Computed values

Formula & Symmetry & System & lab value & Method & Remark & Volume [Å³ per atom] \\
\hline
calcite-type magnesium carbonate & - & (10-10) in-plane biaxial strain of +1.6% & unstrained MgCO3 (R-3c): volume = 9.29 Å³/atom (diffraction) & LDA & - & 9 \\
CuTaW2 & P4mm & - & - & EAM (force field) & doubtful: it relaxed to a cell whose proportions differ from the given one's by over 8% & 16 \\
calcite-type gallium borate & - & - & volume = 8.53 Å³/atom (100 K, diffraction) & PET-OMAD-S (machine-learned potential) & - & 9 \\
Al$_2$NP & P3m1, #156 & - & - & LDA & - & 15 \\
vacancy-ordered double perovskite rubidium hexachloroplatinate & - & - & volume = 26.81 Å³/atom (diffraction) & PET-OMAD-S (machine-learned potential) & - & 27 \\
IrS$_2$ (iridium disulfide) & P4$_2$/mnm, #136 & - & IrS2 (Pnma): volume = 16.54 Å³/atom (diffraction) & GGA-PBEsol & - & 17 \\
CaCl2 & Fm-3m & - & CaCl2 (Pnnm): volume = 28.09 Å³/atom (diffraction) & GGA-PBE & - & 25 \\
hexagonal-diamond germanium & - & 2H diamond input geometry & Ge (Fd-3m): volume = 22.63 Å³/atom (298 K, diffraction) & LDA & - & 22 \\